Calculated properties

A neutral germanium vacancy defect (VGe) in Sc₃Ir₃Ge₂Si [P31m, no. 157] (27-atom cell, from the pure elements) was studied in GGA-PBEsol, where its formation energy equals 3.47 eV. Within r²SCAN, Ir substituting for Pt in HfPtSi [Pnma] (1 in 8) is found to have a calculated E_gap (HOMO-LUMO) of 0.000 eV. Within rVV10, a thin film exposing the (100) face of Pb₂SnS₃ (about 8 Å thick ({110} on the underlying cubic axes)) is found to have a unit-cell parameter a of 4.150 angstrom, a lattice parameter b of 17.56 angstrom, a nearest-neighbor distance averaged over all atoms of 2.764 angstrom and an out-of-plane distance between the outermost atoms of 6.469 angstrom. A (100)-oriented surface of Li₂PbGeSe₄ [I4̄2m, no. 121] (6.8 Å film) was studied in GGA-PBEsol, where its calculated electronic band gap equals 1.84 eV. Within GGA-PBEsol, sulfur at the oxygen position (SO) (4-fold site) in Y₆UO₁₂ [R3̄, no. 148] (1 in 24) is found to have a unit-cell parameter a of 9.971 angstrom, a cell length c of 9.303 angstrom, a ⟨d⟩ from the doped site to its 4 NNs of 2.578 angstrom and an atomic volume change ΔΩ/Ω0 of 2.503 %. Pb₂CdTe₃ [Immm, no. 71] was studied in r²SCAN, where its formation energy equals -0.46 eV atom⁻¹. Experimentally, undoped CdS (zincblende, F-43m) has a band gap of 2.4 eV (300 K, direct). Silicon at the cadmium position (SiCd) in zinc-blende CdS (1 in 16) was studied in HSE06, where its calculated largest eigenvalue gap in the neighborhood of the Fermi level equals 1.270 eV and its calculated E_gap (HOMO-LUMO) equals 1.083 eV. Neutral strontium on the barium site (SrBa) in ordered Ba₀.₅Sr₀.₅Au₂ [P6/mmm, no. 191] (24-atom cell) was studied in GGA-PBEsol, where its DOS within ~0.4 eV of EF equals 0.340 states/eV per atom. Ti₄Co₇Ge₆ [Im3̄m, no. 229] was studied in vdW-DF2, where its DOS within ~0.4 eV of EF equals 0.806 states/eV per atom. Pt₂Co₄Ni₃IrAl₁₀ [Cm, no. 8] was studied in r²SCAN (remark: doubtful), where its volume equals 12.5 Å^3/atom. Within r²SCAN, a neutral aluminum vacancy defect (VAl) in MoCuAl₂ [Cmmm, no. 65] (32-atom cell, from the pure elements) is found to have a formation energy of 2.72 eV. Within GGA-PBEsol, a (100)-oriented surface of NbMoN [P4/nmm, no. 129] (9.2 Å film) is found to have a γ_surf of 3.30 J m⁻². Within OFR2, indium at the manganese position (InMn) in K₂MnCl₄Br₂ [I4/mmm, no. 139] (1 in 4) (remark: doubtful: the moment doesn't fit the electron count, so bands are partly filled on this k-mesh) is found to have a calculated largest eigenvalue gap in the neighborhood of the Fermi level of 0.998 eV and a calculated E_gap (HOMO-LUMO) of 0.000 eV. Within HSEsol, a 2D form of CoC₄N₂H₄Cl₂ is found to have a conduction band minimum below the vacuum level of 4.02 eV. Sr₂Bi₂O₂S₃ [C2/m, no. 12] was studied in HSE06, where its mean shortest distance from Bi to any other atom equals 2.061 angstrom. When GeO2 (amorphous) is measured, the optical gap is 5.6 eV (absorption edge, fused glass). α-cristobalite GeO₂ was studied in CAM-B3LYP, where its calculated largest eigenvalue gap in the neighborhood of the Fermi level equals 8.722 eV and its calculated E_gap (HOMO-LUMO) equals 8.722 eV. A (101)-oriented surface of Ti₄IrAu [P4/mmm, no. 123] (11.6 Å film) was studied in r²SCAN, where its electron work function equals 3.24 eV. A (110)-oriented surface of Mg₃Pd₂In [P4/mmm, no. 123] (6.6 Å film) was studied in r²SCAN, where its nearest-neighbor distance averaged over all atoms equals 2.762 angstrom, its slab thickness between the outermost nuclei equals 4.954 angstrom and its minimum distance between any two atoms equals 2.602 angstrom. Hf substituting for Zr in Zr4FeCo [I422] (1 in 16) was studied in PET-OMat-S (machine-learned potential), where its substitution energy equals -0.06 eV. Within r²SCAN+SOC, neutral silicon on the gold site (SiAu) (next to 3 Au) in Ba₂Au₃Si [Pmm2, no. 25] (24-atom cell, from the pure elements) (remark: doubtful: it includes the strain energy of another functional's geometry) is found to have a formation energy of 0.36 eV. In experiments on bulk SrTiN2 (P4/nmm), the band gap is 1.63 eV (polycrystal, optical absorption edge). Within r²SCAN, the (100) surface of SrTiN2 [P4/nmm] (9.6 Å film) is found to have a calculated electronic band gap of 1.63 eV. Within HSE06, selenium at the phosphorus position (SeP) in Cr₄GeC₂P [P6̄m2, no. 187] (1 in 4) (remark: doubtful: it includes the strain energy of another functional's geometry) is found to have a substitution energy of -0.23 eV. The (10-10) surface of SrAu2In [P63/mmc] (4.1 Å film) was studied in MACE-MPA-0 (machine-learned potential), where its γ_surf equals 0.74 J m⁻². Within HSE06, Ti2Co2Pd [P4/mbm] is found to have a calculated electronic band gap of 0.00 eV.